| Formula | Space group | System | Theory | Remark | Result | experiment |
|---|---|---|---|---|---|---|
| Mg₃GaC | Pm3̄m | - | PET-MAD-S 1.6 (machine-learned potential) | - | shear modulus (Hill average) 37.91 GPa; Young's modulus (Hill average) 96.78 GPa; elastic constant C11 133.5 GPa; elastic constant C12 41.44 GPa; elastic constant C44 33.30 GPa; Poisson's ratio (Hill average) 0.276 | - |
| ordered PbSe₀.₂₅Te₀.₇₅ | P4/mmm | - | PET-OMat-S (machine-learned potential) | - | shear modulus (Hill average) 18.25 GPa; Young's modulus (Hill average) 46.73 GPa; elastic constant C11 60.66 GPa; elastic constant C12 38.62 GPa; elastic constant C13 7.89 GPa; elastic constant C33 89.22 GPa | - |
| InGa₂P₂As | I4̄m2 | - | PET-OMAD-S (machine-learned potential) | - | shear modulus (Hill average) 34.38 GPa; Young's modulus (Hill average) 88.32 GPa; elastic constant C11 122.8 GPa; elastic constant C12 28.47 GPa; elastic constant C13 52.98 GPa; elastic constant C33 100.4 GPa | - |
| ordered Si₀.₅Ge₀.₅ | Imm2 | - | DFT-PBE | - | shear modulus (Hill average) 55.17 GPa; Young's modulus (Hill average) 132.7 GPa; Poisson's ratio (Hill average) 0.202; Vickers hardness (empirical estimate) 8.330 GPa; longitudinal speed of sound in a polycrystal 6.231 km/s | - |
| Co₆PtNi | P6̄m2 | - | EAM (force field) | - | shear modulus (Hill average) 65.75 GPa; Young's modulus (Hill average) 177.5 GPa; elastic constant C11 268.9 GPa; elastic constant C12 165.1 GPa; elastic constant C13 136.7 GPa; elastic constant C33 360.9 GPa | - |
| In3GaAs4 | P-43m | - | AM05 | doubtful: the k-mesh, or the interpolation on it, may be too coarse | shear modulus (Hill average) 21.77 GPa; Young's modulus (Hill average) 58.06 GPa; elastic constant C11 80.18 GPa; elastic constant C12 47.22 GPa; elastic constant C44 26.22 GPa; Poisson's ratio (Hill average) 0.334 | - |
| CaSnGe₂ | P4/mmm | - | PET-OMAD-S (machine-learned potential) | - | shear modulus (Hill average) 23.29 GPa; Young's modulus (Hill average) 61.43 GPa; elastic constant C11 76.28 GPa; elastic constant C12 45.84 GPa; elastic constant C13 44.26 GPa; elastic constant C33 88.51 GPa | - |
| CdB₂CGe | Pmn2₁ | - | PET-OMat-S (machine-learned potential) | - | shear modulus (Hill average) 43.48 GPa; Young's modulus (Hill average) 112.3 GPa | - |
| 2H-MoSe₂ | P6₃/mmc | at a pressure of 1 GPa | rev-vdW-DF2 | - | shear modulus (Hill average) 40.03 GPa; Young's modulus (Hill average) 97.64 GPa; elastic constant C11 184.8 GPa; elastic constant C12 45.03 GPa; elastic constant C13 16.94 GPa | MoSe2 (P63/mmc) at ambient pressure: C11 = 191 GPa (single crystal, micro-Brillouin light scattering), C12 = 49 GPa (single crystal, micro-Brillouin light scattering) |
| RhPt₃O₈ | P2/m | - | MACE-MPA-0 (machine-learned potential) | - | shear modulus (Hill average) 77.05 GPa; Young's modulus (Hill average) 201.2 GPa | - |
| Se | Pm3̄m | - | PET-MAD-S 1.6 (machine-learned potential) | - | shear modulus (Hill average) 17.24 GPa; Young's modulus (Hill average) 47.97 GPa; elastic constant C11 123.0 GPa; elastic constant C12 48.81 GPa; elastic constant C44 9.74 GPa; Poisson's ratio (Hill average) 0.391 | Se (amorphous): Young's modulus = 9.62 GPa, Poisson's ratio = 0.33; Se (gray, P3121): shear modulus = 6.46 GPa |
| In₃Al₃PSb₅ | P3m1 | - | PET-MAD-S 1.6 (machine-learned potential) | - | shear modulus (Hill average) 24.24 GPa; Young's modulus (Hill average) 62.56 GPa; elastic constant C11 83.36 GPa; elastic constant C12 32.97 GPa; elastic constant C13 29.12 GPa; elastic constant C33 99.56 GPa | - |
| ordered GaTe₀.₅Se₀.₂₅S₀.₂₅ | P3m1 | - | PET-MAD-S 1.6+D3(BJ) (machine-learned potential) | - | shear modulus (Hill average) 19.13 GPa; Young's modulus (Hill average) 47.31 GPa; elastic constant C11 86.56 GPa; elastic constant C12 22.60 GPa; elastic constant C13 10.26 GPa; elastic constant C33 36.97 GPa | - |
| Ba₂SiN₂Cl₂ | C2/m | at a pressure of 2 GPa | DFT-r2SCAN | - | shear modulus (Hill average) 11.21 GPa; Young's modulus (Hill average) 30.96 GPa | - |
| BiSbTe₃ | Cc | - | PET-MAD-S 1.6 (machine-learned potential) | - | shear modulus (Hill average) 7.21 GPa; Young's modulus (Hill average) 18.88 GPa; Poisson's ratio (Hill average) 0.310; longitudinal speed of sound in a polycrystal 1.977 km/s; transverse speed of sound in a polycrystal 1.038 km/s; elastic Debye temperature 105.2 K | - |
| ordered Hf₀.₂₅Zr₀.₂₅Ti₀.₅Cr₂ | P3m1 | - | PET-OMat-S (machine-learned potential) | - | shear modulus (Hill average) 53.41 GPa; Young's modulus (Hill average) 146.0 GPa; elastic constant C11 262.7 GPa; elastic constant C12 144.0 GPa; elastic constant C13 139.4 GPa; elastic constant C33 271.2 GPa | - |